We ran DFT-PBEsol on Hg2SSe (I41/amd) (at 2 GPa) (remark: without LO-TO splitting) and found that its top optical phonon is 238 cm⁻¹.
When SrZn$_{2}$O$_{3}$ (Cmmm) is calculated with DFT-PBEsol (remark: without LO-TO splitting), the top optical phonon is 587 cm⁻¹.
When YCo$_{3}$B$_{2}$ (P6/mmm) (at 15 GPa) is calculated with PET-OMat-S (machine-learned potential) (remark: without LO-TO splitting), the top optical phonon is 674 cm⁻¹.
We ran rVV10 on MgSnO3 (P21/m) (-1.5% biaxial strain in the (001) plane) (remark: without LO-TO splitting) and found that its top optical phonon is 722 cm⁻¹.
We ran rev-vdW-DF2 on AuAs (P4/nmm) (with the lattice vectors of InAs) (remark: without LO-TO splitting) and found that its top optical phonon is 158 cm⁻¹.
When LaAlSeS (Pm) (+0.8% biaxial strain in the (001) plane) is calculated with HISS (remark: without LO-TO splitting), the top optical phonon is 341 cm⁻¹.
We ran DFT-r2SCAN on antiperovskite Sc3InN (Pm-3m) (-2.4% uniaxial strain along [110]) (remark: without LO-TO splitting) and found that its top optical phonon is 503 cm⁻¹.
We ran DFT-PBEsol on Mg$_{2}$TiCd (P4/mmm) (remark: not the ground state; without LO-TO splitting) and found that its top optical phonon is 293 cm⁻¹.
When BaSrHf3S8 (Cm) is calculated with DFT-PBEsol (remark: without LO-TO splitting), the top optical phonon is 352 cm⁻¹.
When HfZrTiS6 (#8) (-2.4% uniaxial strain parallel to [010]) is calculated with rVV10 (remark: without LO-TO splitting), the top optical phonon is 338 cm⁻¹.
When LaGaF$_{6}$ (Fm$\bar{3}$m) is calculated with DFT-PBEsol (remark: without LO-TO splitting), the top optical phonon is 615 cm⁻¹.
We ran DFT-r2SCAN on LaMo2Si2C (P4/mmm) (+0.8% uniaxial strain along [110]) (remark: without LO-TO splitting) and found that its top optical phonon is 504 cm⁻¹.
We ran DFT-PBEsol on VRu5 (Cmmm) (remark: without LO-TO splitting) and found that its top optical phonon is 245 cm⁻¹.
When wurtzite aluminum phosphide (P6$_{3}$mc) (at 3 GPa) is calculated with DFT-PBEsol (remark: without LO-TO splitting), the top optical phonon is 451 cm⁻¹.
We ran DFT-r2SCAN on AgCuAl$_{2}$Se$_{4}$ (I$\bar{4}$2m) (remark: without LO-TO splitting) and found that its top optical phonon is 385 cm⁻¹.
When Ti2Au3 (C2/m) is calculated with DFT-r2SCAN (remark: without LO-TO splitting), the top optical phonon is 230 cm⁻¹.
When La$_{2}$Sc$_{2}$Ge$_{2}$N (I4/mmm) is calculated with DFT-HSE06 (remark: without LO-TO splitting), the top optical phonon is 423 cm⁻¹.
In experiments on unstrained ZnS (F-43m), the highest zone-centre phonon is 278 cm⁻¹ (at 16 K, by Raman scattering). We ran Stillinger-Weber (force field) on wurtzite zinc sulfide (+4.5% shear, axes [1$\bar{1}$00] and [0001]) (remark: without LO-TO splitting) and found that its top optical phonon is 474 cm⁻¹.
We ran DFT-r2SCAN on ordered GaAs$_{0.4}$Sb$_{0.6}$ (R$\bar{3}$m) (remark: without LO-TO splitting) and found that its top optical phonon is 155 cm⁻¹.
We ran GAM on PdCuGa$_{2}$ (Fm$\bar{3}$m) (remark: without LO-TO splitting) and found that its top optical phonon is 197 cm⁻¹.
When ordered Mg$_{0.25}$Cd$_{0.75}$S (P$\bar{4}$3m) ((001)-plane biaxial strain: -2.4%) is calculated with rev-vdW-DF2 (remark: without LO-TO splitting), the top optical phonon is 347 cm⁻¹.
When SbOF (Pna21) is calculated with PET-OMat-S+D3(BJ) (machine-learned potential) (remark: without LO-TO splitting), the top optical phonon is 674 cm⁻¹.
We ran PET-OMAD-S (machine-learned potential) on Hf$_{2}$Si (dihafnium silicide) (I4/mcm) ((001)-plane biaxial strain: +1.2%) (remark: without LO-TO splitting) and found that its top optical phonon is 332 cm⁻¹.
When YAl$_{2}$InO$_{6}$ (R$\bar{3}$) is calculated with DFT-r2SCAN (remark: without LO-TO splitting), the top optical phonon is 683 cm⁻¹.